Computed values

According to LAK, In2KCP in P4mm, tetragonal (remark: doubtful: it includes the strain energy of another functional's geometry) has an energy of formation of 0.31 eV per atom. At the GGA-PBEsol level, GaScY6N8 in P2/m, monoclinic (under biaxial strain of -1.2% in the (001) plane) (remark: doubtful: the gap is so narrow that the bands may be inverted) shows a hole mass (harmonic mean over directions) of 0.355 m_e. At the GGA-PBE level, a freestanding sheet of InSe (uniaxial strain ε_xx = +1%, x ∥ shortest lattice vector) shows a mean electron mass of 0.38 electron masses. According to PBE+D3(BJ), Ba2Na2H3F3 in P-4m2, tetragonal (P = 6 GPa) has a calculated smallest direct gap of 3.736 eV. At the GGA-PBE level, Sn5Si3 in P3m1, trigonal (P = 2 GPa) shows a density of 5.436 g/cm³, a mean distance to the nearest neighbour of 2.682 Å and a mean distance from the Sn site to its first shell of neighbours of 3.186 Å. At the DFT-LDA level, RhMo2 in Fm-3m, cubic (P = 3 GPa) shows a lattice constant a of 5.862 Å, a density of 9.719 g/cm³, a mean distance to the nearest neighbour of 2.538 Å and a mean distance from the Rh site to its 8 nearest neighbours of 2.538 Å. According to GFN1-xTB (tight binding), PbGe15 in P3m1, trigonal has a bulk modulus of 65 GPa. At the PET-OMat-S (machine-learned potential) level, Ni3Pd3FeMn in P-4m2, tetragonal (under biaxial strain of +1% in the (001) plane) shows an energy relative to the unstrained cell of 1.593 meV/atom and a mean in-plane stress, positive in tension of 1.893 GPa. When RbC8 (phase not stated) is measured, the band gap is 0 eV (a metal, no gap). According to r2SCAN meta-GGA, RbC8 in P6/mmm, hexagonal has a calculated band gap of 0.00 eV. According to GGA-PBEsol, InYN2 in P4/mmm, tetragonal (remark: doubtful) has a density of states within about 0.2 eV of the Fermi level of 0.031 states/eV per atom. When TiO2 (P42/mnm) at ambient pressure is measured, the volume is 10.41 Å³/atom (diffraction). At the GGA-PBEsol level, cubic TiO2 in Fm-3m, cubic (P = 7.5 GPa) shows a volume of 8.9 Å³ per atom. According to GGA-PBEsol, Al4Co2RhRu in Pmm2, orthorhombic has a longest distance from Co to its first shell of neighbours of 2.927 Å. At the WC level, rutile MgF2 in P4_2/mnm, tetragonal (uniaxially strained by -1.5% along [100]) shows an energy relative to the unstrained cell of 0.279 meV/atom and a uniaxial stress, positive in tension of -0.521 GPa. At the revPBE+D3(BJ) level, PbHgCu2Te4 in I-42m, tetragonal shows a density of states within about 0.2 eV of the Fermi level of 0.269 states/eV per atom. According to PBE+D3(BJ), ReTaSe4 in P-6m2, hexagonal has a density of 9.335 g/cm³, a mean distance to the nearest neighbour of 2.552 Å, a lattice constant a of 3.383 Å, a lattice constant c of 12.26 Å and a mean distance from the Ta site to its 6 nearest neighbours of 2.584 Å. In the lab, unstrained TiBaO3 (Pm-3m) shows a band gap of 3.41 eV (thermal gap from high-temperature equilibrium conductivity (above 600 C), conductivity minimum vs PO2). According to GGA-PBE, cubic perovskite TiBaO3 (under biaxial strain of -1% in the (111) plane) has a calculated band gap of 1.70 eV.